First-principles data

## Ga2AlN3 (#36)
r2SCAN+rVV10 results
magnetic moment per atom: 0.00 μ_B/atom

## YAg2In (#225)
r2SCAN+rVV10 results
magnetic moment per atom: 0.00 μ_B/atom

## Hf3ZrN3 (I-43m)
DFT (r2SCAN) results
remark: the magnetic order is undecided
magnetic moment per atom: 0.07 μ_B/atom

## Sr2Al6O11 (#58)
DFT (r2SCAN) results
magnetic moment per atom: 0.00 μ_B/atom

## Sc3Rh5B2 (#127)
r2SCAN+rVV10 results
magnetic moment per atom: 0.00 μ_B/atom

## ReBe4Cd3Sn8P16 (I-4)
DFT (r2SCAN) results
magnetic moment per atom: 0.00 μ_B/atom

## KCuO (I4/mmm)
DFT (r2SCAN) results
magnetic moment per atom: 0.00 μ_B/atom

## molybdenite (molybdenum(IV) sulfide) (#194)
r2SCAN+rVV10 results
magnetic moment per atom: 0.00 μ_B/atom

## Ti2InC MAX phase
r2SCAN+rVV10 results
magnetic moment per atom: 0.00 μ_B/atom

## Cs3ErTe3 (#12)
DFT (r2SCAN) results
remark: 4f moments left out
magnetic moment per atom: 0.00 μ_B/atom

## ThRh2In2 (#36)
DFT (r2SCAN) results
magnetic moment per atom: 0.00 μ_B/atom

## Pd6S (#163)
DFT (r2SCAN) results
magnetic moment per atom: 0.00 μ_B/atom

## ordered Mg0.5Zn0.5 (#51)
DFT (r2SCAN) results
magnetic moment per atom: 0.00 μ_B/atom

## Mg3Pt4Ga (#146)
DFT (r2SCAN) results
magnetic moment per atom: 0.00 μ_B/atom

## BaLa8CoSi6O26 (#143)
DFT (r2SCAN) results
magnetic moment per atom: 0.00 μ_B/atom

## Fe3Co3Si2 (#160)
r2SCAN+rVV10 results
magnetic moment per atom: 1.38 μ_B/atom
observed: Fe1.5Co1.5Si (alloy, Fm-3m): saturation moment per atom 1.405 μB (1.8 K, SQUID magnetometry)